{"compound": "Rh3 Zn1", "space_group": "Pmmm, no. 47", "method": "SevenNet-0 (machine-learned potential)", "volume [A^3/atom]": 14}
{"compound": "MgCdZn2S4", "space_group": "R3m", "method": "r2SCAN", "hole effective mass mh* harmonically averaged over directions [m₀]": 0.543}
{"compound": "C2 S2 Sc1 Y3", "space_group": "P3m1, no. 156", "method": "r2SCAN", "volume [A^3/atom]": 18}
{"compound": "Zr2PdBi3", "space_group": "P-4m2", "method": "r2SCAN+SOC", "density of states within about 0.2 eV of the Fermi energy [states/eV per atom]": 0.524}
{"compound": "Mo2 Ni6 Ru3 W1", "space_group": "C2/m, no. 12", "method": "PBEsol", "lowest optical phonon frequency at Γ (imaginary shown as negative) [1/cm]": 86.80}
{"compound": "TiCu3", "space_group": "Pmmn", "system": "-1.5% uniaxial strain along [100]", "method": "PET-OMAD-S (machine-learned potential)", "remark": "without LO-TO splitting", "highest optical phonon frequency at Γ [1/cm]": 273}
{"compound": "Br1 Ca1 O6 Tl1", "space_group": "P312, no. 149", "method": "GAM", "lowest optical phonon frequency at Γ (imaginary shown as negative) [1/cm]": 47.23}
{"compound": "Cl1 H1 K2 O1", "space_group": "P2_1/m, no. 11", "method": "r2SCAN", "static dielectric constant": 6}
{"compound": "Al1 Si2 Y2", "space_group": "Immm, no. 71", "method": "LDA", "formation enthalpy [eV/atom]": -0.8}
{"compound": "Hf1 In1 N1 Zr1", "space_group": "P-3m1, no. 164", "method": "rev-vdW-DF2", "theoretical bandgap energy [eV]": 0.0}
{"compound": "TiCu4Al3", "space_group": "I4/mmm", "method": "r2SCAN+SOC", "volume [A^3/atom]": 13}
{"compound": "SrCu4Ag", "space_group": "R3m", "method": "r2SCAN+SOC", "density of states within about 0.4 eV of the Fermi energy [states/eV per atom]": 0.386}
{"compound": "2H-InAs", "system": "ε_[0001] = +0.8%, uniaxial", "expt.": "unstrained InAs (F-43m): volume = 27.79 Å³/atom (diffraction)", "method": "LAK", "volume [A^3/atom]": 30}
{"compound": "Ga2 In1 Zn1", "space_group": "Pmmm, no. 47", "method": "r2SCAN", "density [g cm⁻³]": 6.859, "average nearest-neighbor distance [Å]": 2.787, "lattice parameter a [Å]": 2.863, "lattice parameter b [Å]": 3.176, "c-axis lattice parameter [Å]": 8.509, "average distance from the Zn site to its 12 nearest neighbors [Å]": 2.848}
{"compound": "Ag3 Au1 Sc4", "space_group": "P4/mmm, no. 123", "method": "MS0", "density of states within about 0.2 eV of the Fermi energy [states/eV per atom]": 0.617}
{"compound": "Br1 La1 O1", "space_group": "P4/nmm, no. 129", "expt.": "Br1 La1 O1 (tetragonal, P4/nmm): refractive index = 2 (Tb- or Tm-doped phosphor)", "method": "PBEsol", "lowest optical phonon frequency at Γ (imaginary shown as negative) [1/cm]": 92.44, "average electronic part of the relative permittivity": 4.903, "directionally averaged long-wavelength refractive index": 2.214, "Δn (ne − no)": -0.053}
{"compound": "Cd4 Sn1 Te5", "space_group": "Imm2, no. 44", "method": "BEEF-vdW", "theoretical minimum direct band gap [eV]": 1.205}
{"compound": "B1 N1", "space_group": "Fmm2, no. 42", "system": "applied [001]–[010] shear of +1.8%", "method": "LDA", "E_strained − E_unstrained [meV per atom]": -0.034, "τ [GPa]": -0.073}
{"compound": "N1 P3 Sr4", "space_group": "Cm, no. 8", "method": "HSE06", "volume [A^3/atom]": 32}
{"compound": "cubic BAs", "space_group": "F-43m, no. 216", "system": "ε_[001] = +1%, uniaxial", "expt.": "unstrained BAs (cubic (zinc blende), F-43m): band gap = 1.82 eV (single crystal, 300 K, UV-visible absorption)", "method": "GW (G0W0@PBEsol)", "theoretical bandgap energy [eV]": 1.7}
{"compound": "Se6 Sn2 Zr1", "space_group": "R-3, no. 148", "method": "LDA", "density of states within about 0.2 eV of the Fermi energy [states/eV per atom]": 0.207}
{"compound": "Bi1 Pb2 Sb1 Se5", "space_group": "Cm, no. 8", "method": "r2SCAN", "density [g cm⁻³]": 6.770, "average nearest-neighbor distance [Å]": 2.776, "lattice parameter a [Å]": 13.64, "lattice parameter b [Å]": 5.976, "c-axis lattice parameter [Å]": 9.598, "lattice parameter β (conventional cell) [deg]": 134.4}
{"compound": "ScInSb2S6", "space_group": "R3m", "system": "-1.5% biaxial strain in the (0001) plane", "method": "PBE0", "theoretical minimum direct band gap [eV]": 1.836}
{"compound": "TiVCu2Ge4", "space_group": "P4mm", "method": "PBEsol", "ρ(300 K) [μΩ cm]": 34}